DFT results

## monoclinic Ga3 Se2 Te1 in Cm
PBE0@PBE results
calculated bandgap: 1.8 eV

## Heusler MnNi2Ge in Fm-3m
GGA-PBE results
lattice parameter along the a axis: 5.806 Å
density ρ: 8.312 g/cc
average nearest-neighbor distance ⟨dNN⟩: 2.514 Å
minimum nearest-neighbour distance: 2.514 Å
measured: a = 5.822 Å (L2_1 Heusler, cubic, 300 K, x-ray diffraction)

## rhombohedral Al2 O3 in R-3, (11-20) face, 9.6 Å slab
GGA-PBEsol results
ionization potential: 7.3 eV

## Mg2Zn2S3Se in P3m1, (11-20) surface, 9.9 Å film
r²SCAN results
ionization potential: 6.1 eV